* LaAuCoGe2 (space group I-4m2, no. 119): RPBE average DOS within approximately ±0.2 eV of the Fermi level 0.513 states/eV per atom, spin polarization ratio near the Fermi energy -33.55 %, maximum local spin moment 1.332 Bohr magnetons
* MnFe2Pt9 (space group P4/mmm, no. 123): PET-OMat-S (machine-learned potential) c44 103.0 GPa
* Zr2TaNb2N5 (space group R3m, no. 160): PBEsol E_f -1.50 eV atom⁻¹
* VNbS4 (space group Cmmm, no. 65), at 4 gigapascals: LDA average DOS within approximately ±0.2 eV of the Fermi level 0.614 states/eV per atom
* In2NSb (space group R3m): PBEsol V/N 23.5 Å³ per atom
* 2H-GaSb, [11-20] axis strained uniaxially by -1.5%: PBEsol (remark: without LO-TO splitting) highest Γ-point phonon frequency 224 cm⁻¹ [observed: unstrained GaSb (zinc blende, F-43m): highest zone-centre phonon 225.6 cm⁻¹ (Raman scattering)]
* TlI, atomically thin sheet, isotropic in-plane strain of +1%: LDA m_e* 0.22 m0
* La2SSe2 (space group P-6m2, no. 187), (10-10)-plane biaxial strain: -0.5%: PET-OMat-S+D3(BJ) (machine-learned potential) elastic strain energy 0.369 meV/atom, average in-plane stress (tensile positive) -0.352 GPa
* Fe3Co2Ni7 (space group P-4m2, no. 115): MEAM (force field) G_VRH 90.88 GPa, E_Hill 235.6 GPa, c11 283.8 GPa, c12 144.9 GPa, c13 148.2 GPa, c33 284.9 GPa
* BaCd2Sb2 (space group P-3m1, no. 164), fixed BaCd2As2 cell: LDA calculated minimum direct band gap 0.380 eV
* γ-TiAl (space group P4/mmm), -2% uniaxial strain along [100]: EAM (force field) V/N 16.6 Å³ per atom
* cubic perovskite BaZrO3, [111] axis strained uniaxially by -2%: RPBE elastic strain energy 4.352 meV/atom, σ (uniaxial, tension positive) -4.289 GPa
* ZrSiO4 (space group P63mc): PBEsol (remark: doubtful) shortest Si–neighbor distance in the first coordination shell 1.625 Å, first-shell Si bond distance (max.) 1.625 Å
* SrLaNiO4 (space group Cmcm, no. 63): PBE+U E_f -2.67 eV atom⁻¹
* In3Ga2Al3N8 (space group P3m1, no. 156), [11-20] axis strained uniaxially by -1.2%: PBE a-axis lattice constant 3.311 Å, lattice parameter c 21.76 Å, crystal density 5.485 g/cc, mean distance to the closest neighbouring atom 1.973 Å, shortest Al–neighbor distance in the first coordination shell 1.879 Å, first-shell Al bond distance (max.) 1.993 Å
* Sc2Ag5Al (space group R-3m), -3% uniaxial strain along [11-20]: RPBE calculated E_g 0.00 eV
* CaPbTi2O6 (space group P4mm, no. 99), [110] axis strained uniaxially by -2.4%: PBEsol V/N 12.2 Å³ per atom
* orthorhombic perovskite LaGaO3: PBE V/N 12.3 Å³ per atom [observed: volume 11.78 Å³/atom (diffraction)]
* BiSbSe3 (space group C2/m, no. 12): HSE06 (remark: doubtful: the step to a band edge, which was taken from another method's bands, may not hold here) calculated minimum direct band gap 0.524 eV
* alpha-quartz SiO2: r2SCAN+D3(BJ) calculated minimum direct band gap 6.606 eV [observed: SiO2 (P42/mnm): optical gap 8.75 eV (single crystal, 290 K, optical absorption threshold)]
* WVSe4 (space group P-6m2, no. 187), [1-100] axis strained uniaxially by -1.5%: LAK average DOS within approximately ±0.2 eV of the Fermi level 0.090 states/eV per atom, spin polarization ratio near the Fermi energy -42.16 %, maximum local spin moment 1.095 Bohr magnetons
* LaScO3 (space group P2/m, no. 10): PBE calculated minimum direct band gap 3.111 eV [observed: LaScO3 (Pnma): band gap 6.0 eV (onset of optical conductivity)]
* In4O4SeS (space group P-6m2, no. 187): PBE0 calculated minimum direct band gap 0.732 eV
* TaNb2VC2 (space group Cm, no. 8), [100] axis strained uniaxially by +2.4%: SCAN average DOS within approximately ±0.2 eV of the Fermi level 0.319 states/eV per atom